CrSe2 (Cmcm) / HSEsol (remark: doubtful: a missing or small moment may come from starting with too little spin, or none) / calculated electronic band gap 0.9 eV; vs measured: CrSe2 (1H (trigonal prismatic) monolayer, P63/mmc): band gap = 0.75 eV (monolayer, film, nanostructure, scanning tunneling spectroscopy)
NiRhCu8 (P2/m) / HISS / calculated electronic band gap 0.0 eV
orthorhombic VWPd2 (Cmmm) / rMS-RPBEl / calculated electronic band gap 0.0 eV
monoclinic Cs4AuLiAs2 (C2/m) / AM05 / calculated electronic band gap 1.1 eV
monoclinic MgZnPbSnS4 (P2/m) / HSE / calculated electronic band gap 0.4 eV
hexagonal Ni6Ge2Si (P-62m), under biaxial strain of +2% in the (0001) plane / mTASK / calculated electronic band gap 0.0 eV
orthorhombic BaSi2, ε_biax = +1.6% in the (010) plane, all other strains zero / SG4 / calculated electronic band gap 0.7 eV; vs measured: unstrained BaSi2 (orthorhombic BaSi2 type, Pnma): band gap = 1.3 eV (300 K, indirect)
SrTa2O6 (C2/m), +3.6% shear strain between [100] and [010] / r2SCAN-L / calculated electronic band gap 4.2 eV; vs measured: unstrained SrTa2O6 (Pnma): band gap = 4.4 eV (powder, diffuse-reflection absorption spectroscopy)
hexagonal PtS2 (P6_3mc), in the SnS2 lattice / HSE06+D3(BJ) / calculated electronic band gap 1.8 eV; vs measured: unstrained PtS2 (P-3m1): band gap = 0.95 eV
Li2HgPbO4 (I-42m) / r2SCANh / calculated electronic band gap 1.4 eV
cubic TiRuFeGe (F-43m), uniaxial [001] strain of +3% / WC / calculated electronic band gap 0.0 eV
monoclinic Ge2C3 (C2/m) / HSE12 / calculated electronic band gap 1.5 eV
InAl2PAs2 (Imm2) / TASK / calculated electronic band gap 2.5 eV
orthorhombic In3Ga3SbAs5 (Pmm2) / LDA / calculated electronic band gap 0.0 eV
rhombohedral ordered BaS0.5Te0.5 (R3m) / HSE / calculated electronic band gap 2.5 eV
CsZn4P3 (P4/mmm), -1.2% uniaxial strain along [001] / HSEsol / calculated electronic band gap 0.7 eV
orthorhombic ZnZrTa (Cmme) / HSE / calculated electronic band gap 0.0 eV
PtSeTe (C2/m) / rev-vdW-DF2 / calculated electronic band gap 0.0 eV
rhombohedral ordered Ge0.5Si3.5C (R3m), under biaxial strain of -2% in the (0001) plane / optB88-vdW / calculated electronic band gap 0.0 eV
Cu4SnGeS6 (Cm), +3% biaxial strain in the (100) plane, other dimensions held / HSEsol / calculated electronic band gap 0.4 eV
cubic TiNbVW (F-43m), at 6 GPa / HSE / calculated electronic band gap 0.0 eV
hexagonal Ca3GaAsO3 (P6_3/mmc) / M11-L / calculated electronic band gap 1.3 eV
orthorhombic Sr3PbO4 (Amm2), under biaxial strain of +3% in the (100) plane / HISS / calculated electronic band gap 3.2 eV
AlB2-type VB2, shear strain of +3% between the [0001] and [1-100] directions / HSE / calculated electronic band gap 0.0 eV; vs measured: unstrained VB2 (P6/mmm): band gap = 0 eV (a metal, no gap)